{"formula": "tetragonal Hf2FeH2", "sg": "I4/mmm, No. 139", "xc": "r2SCAN meta-GGA", "largest atomic moment [μB]": 1.43, "magnetisation [T]": 0.00, "size of the spin polarisation at Fermi level [%]": 0.0, "lead of parallel spins over the best other order [meV per magnetic atom]": -13}
{"formula": "triclinic Li7NiMo2O10", "sg": "P1, No. 1", "xc": "r²SCAN+U", "remark": "the magnetic order is undecided", "largest atomic moment [μB]": 1.65, "magnetisation [T]": 0.00, "lead of parallel spins over the best other order [meV per magnetic atom]": 0.0}
{"formula": "cubic perovskite lanthanum titanium trioxide", "xc": "r2SCAN meta-GGA", "largest atomic moment [μB]": 0.16, "magnetisation [T]": 0.06, "size of the spin polarisation at Fermi level [%]": 9, "measured": "LaTiO3 (orthorhombic, Pnma): ordered moment 0.45 μB (for Ti, 10 K); LaTiO3 (phase not stated): saturation moment per atom 0.0014 μB (4.2 K, weak ferromagnet)"}
{"formula": "NiAuCrS3", "sg": "P3m1", "xc": "r2SCAN meta-GGA", "largest atomic moment [μB]": 2.67, "magnetisation [T]": 0.00, "lead of parallel spins over the best other order [meV per magnetic atom]": -22}
{"formula": "CuFe2InSe4", "sg": "I-42m", "xc": "r2SCAN meta-GGA", "largest atomic moment [μB]": 3.27, "magnetisation [T]": 0.00, "lead of parallel spins over the best other order [meV per magnetic atom]": -152}
{"formula": "hexagonal Cr2Se3 (chromium sesquiselenide)", "sg": "P63/mcm, No. 193", "xc": "r²SCAN+rVV10", "largest atomic moment [μB]": 2.83, "magnetisation [T]": 0.00, "size of the spin polarisation at Fermi level [%]": 0.0, "lead of parallel spins over the best other order [meV per magnetic atom]": -35, "measured": "Cr2Se3 (R-3): ordered moment 2.6 μB (for Cr, 6.5 K, quoted from the magnetic structure study of Adachi et al.)"}
{"formula": "monoclinic Sc2Fe12P7", "sg": "Pm, No. 6", "xc": "r2SCAN meta-GGA", "largest atomic moment [μB]": 2.82, "magnetisation [T]": 0.36, "size of the spin polarisation at Fermi level [%]": 7, "lead of parallel spins over the best other order [meV per magnetic atom]": -48}
{"formula": "orthorhombic Zn2F5", "sg": "Immm, No. 71", "xc": "r²SCAN+rVV10", "remark": "the magnetic order is undecided", "largest atomic moment [μB]": 0.13, "magnetisation [T]": 0.08, "size of the spin polarisation at Fermi level [%]": 21, "lead of parallel spins over the best other order [meV per magnetic atom]": 3}
{"formula": "La2NiMnO6", "sg": "I4/m", "xc": "r²SCAN+U", "largest atomic moment [μB]": 2.73, "magnetisation [T]": 0.50, "lead of parallel spins over the best other order [meV per magnetic atom]": 29, "measured": "La2NiMnO6 (P21/c): saturation moment per atom 0.42 μB (polycrystal, magnetization at 5 K); La2NiMnO6 (double perovskite): ordered moment 3 μB (ceramic, for Mn, neutron diffraction)"}
{"formula": "cubic Cu4MgS3", "sg": "P-43m, No. 215", "xc": "HSE06 hybrid DFT", "largest atomic moment [μB]": 0.07, "magnetisation [T]": 0.05}
{"formula": "anatase-type iridium(IV) oxide", "xc": "r2SCAN meta-GGA", "largest atomic moment [μB]": 0.08, "magnetisation [T]": 0.06, "size of the spin polarisation at Fermi level [%]": 21}
{"formula": "tetragonal La2RhO2", "sg": "I4/mmm, No. 139", "xc": "r2SCAN meta-GGA", "remark": "the magnetic order is undecided", "largest atomic moment [μB]": 0.18, "magnetisation [T]": 0.01, "size of the spin polarisation at Fermi level [%]": 12, "lead of parallel spins over the best other order [meV per magnetic atom]": 0.7}
{"formula": "tetragonal KCrSe", "sg": "P4/nmm, No. 129", "xc": "r2SCAN meta-GGA", "largest atomic moment [μB]": 3.85, "magnetisation [T]": 0.00, "size of the spin polarisation at Fermi level [%]": 0.0, "lead of parallel spins over the best other order [meV per magnetic atom]": -388}
{"formula": "orthorhombic BaMn2BiSb", "sg": "Cmcm, No. 63", "xc": "r2SCAN meta-GGA", "largest atomic moment [μB]": 4.20, "magnetisation [T]": 0.00, "lead of parallel spins over the best other order [meV per magnetic atom]": -280}
{"formula": "monoclinic MnScCrSe4", "sg": "P2/m, No. 10", "xc": "r2SCAN meta-GGA", "remark": "the magnetic order is undecided", "largest atomic moment [μB]": 4.29, "magnetisation [T]": 0.62, "size of the spin polarisation at Fermi level [%]": 97, "lead of parallel spins over the best other order [meV per magnetic atom]": 0.0}
{"formula": "orthorhombic Gd2Co3B6", "sg": "Cmmm, No. 65", "xc": "r2SCAN meta-GGA", "largest atomic moment [μB]": 6.96, "magnetisation [T]": 0.00, "size of the spin polarisation at Fermi level [%]": 0.0, "lead of parallel spins over the best other order [meV per magnetic atom]": -13.8}